Computed values

At the r²SCAN+D3(BJ)-ATM level, the (11-20) face of In<sub>4</sub>AlN<sub>2</sub>Sb<sub>3</sub> (space group R3m) (8.3 Å film) shows an ionization potential of 4.65 eV.
At the GGA-PBE level, the (11-20) face of lanthanum oxyselenide (space group P-3m1) (4.0 Å film) shows an ionization potential of 4.40 eV.
According to LDA, the (110) face of β-YPS (space group C2/m) (10.7 Å film) has an ionization potential of 6.49 eV.
At the GGA-PBE level, the (11-20) face of In<sub>2</sub>AlSb<sub>3</sub> (space group P3m1) (4.5 Å film) shows an ionization potential of 4.83 eV.
According to vdW-DF-cx, the (010) face of baddeleyite-type NbNO (space group P2<sub>1</sub>/c) (7.5 Å film) has an ionization potential of 3.08 eV.
According to LDA, a 2D slab of Hf<sub>4</sub>ZrS<sub>10</sub> (space group C2/m) (1 layer) has an ionization potential of 6.42 eV.
At the optB88-vdW level, a 2D slab of Pt<sub>2</sub>SSe<sub>3</sub> (space group Pm) (2 layers) (remark: doubtful) shows an ionization potential of 5.09 eV.
At the r²SCAN level, a 2D slab of Sn<sub>3</sub>H (with F for the outermost H) (remark: doubtful: the k-points may have missed a band edge, or a crossing of bands) shows an ionization potential of 7.03 eV.
At the LDA level, the (11-20) face of CdGa<sub>4</sub>As<sub>4</sub>S (space group R3m) (8.0 Å film) shows an ionization potential of 5.24 eV.
According to GGA-PBEsol, the (100) face of GeSi<sub>5</sub> (space group I-4m2) (7.8 Å film, hydrogen-capped) has an ionization potential of 4.66 eV.
According to GGA-PBEsol, the (001) face of indium monoiodide (space group Cmcm) (11.7 Å film) has an ionization potential of 5.12 eV.
According to HSE03, a sheet of Sb2S3 (space group C2/m) (1 layer) has an ionization potential of 6.45 eV.
According to vdW-DF, the (11-20) surface of Cd2SeTe (space group R3m) (4.5 Å film) has an ionization potential of 5.61 eV.
According to rSCAN, the (010) face of AlGaAs<sub>2</sub> (space group Cm) (9.9 Å film) has an ionization potential of 5.61 eV.
According to GGA-PBE, the (11-20) face of MgZnO<sub>2</sub> (space group P3m1) (8.2 Å film) has an ionization potential of 5.74 eV.
At the GGA-PBE level, the (100) surface of Ba4In2S5Te2 (space group P4/mbm) (8.5 Å film) shows an ionization potential of 4.90 eV.
At the HSEsol level, the (010) face of Ga<sub>2</sub>AlAs<sub>2</sub>Sb (space group Imm2) (4.1 Å film) shows an ionization potential of 5.44 eV.
According to GGA-PBEsol, the (11-20) surface of In2Ga3P5 (space group R3m) (7.9 Å film) has an ionization potential of 5.31 eV.
In the lab, Sb2Se3 (orthorhombic, Pbnm setting, Pnma) shows an ionisation energy of 5.13 eV ((100) face, XPS valence band edge and secondary electron cut-off). According to PBE+D3(BJ), a 2D slab of rhombohedral diantimony triselenide (3 layers) has an ionization potential of 5.08 eV.
At the GGA-PBE level, the (11-20) face of BaSrHgAs<sub>2</sub> (space group P3m1) (4.6 Å film) shows an ionization potential of 3.90 eV.
According to RPBE+D3, the (11-20) face of CaSrF<sub>4</sub> (space group R-3m) (7.9 Å film) has an ionization potential of 6.50 eV.
According to rSCAN, the (100) face of ferroelectric orthorhombic hafnium(IV) oxide (5.2 Å film) has an ionization potential of 7.79 eV.
According to PBE+D3(BJ), a sheet of MoSSe (space group Cm) (1 layer) (remark: doubtful) has an ionization potential of 5.43 eV.
According to GGA-PBE, the (111) surface of PtS2 (space group Pa-3) (10.1 Å film) has an ionization potential of 5.96 eV.
At the TPSS level, the (010) face of LiCaN (space group Pnma) (7.3 Å film) shows an ionization potential of 2.94 eV.
At the GGA-PBEsol level, a (110)-cut slab of indium monoantimonide (about 9 Å thick, with As for the outermost Sb) shows an ionization potential of 4.73 eV.
At the RPBE level, a 2D slab of HfSSe shows an ionization potential of 5.71 eV.
At the LDA level, the (11-20) surface of Zn2STe (space group P3m1) (8.1 Å film) shows an ionization potential of 5.57 eV.
At the r²SCAN level, the (001) face of insoluble anhydrite (anhydrous calcium sulfate) (7.0 Å film) shows an ionization potential of 7.49 eV.
At the LDA level, a sheet of In4Se3S (space group Cm) (1 layer) (remark: doubtful) shows an ionization potential of 6.26 eV.
According to GGA-PBE, the (11-20) face of InGaSb<sub>2</sub> (space group P3m1) (8.9 Å film) has an ionization potential of 4.74 eV.
According to PBEsol+D3(BJ), the (100) surface of KLiZnS2 (space group I-4m2) (5.9 Å film) has an ionization potential of 4.52 eV.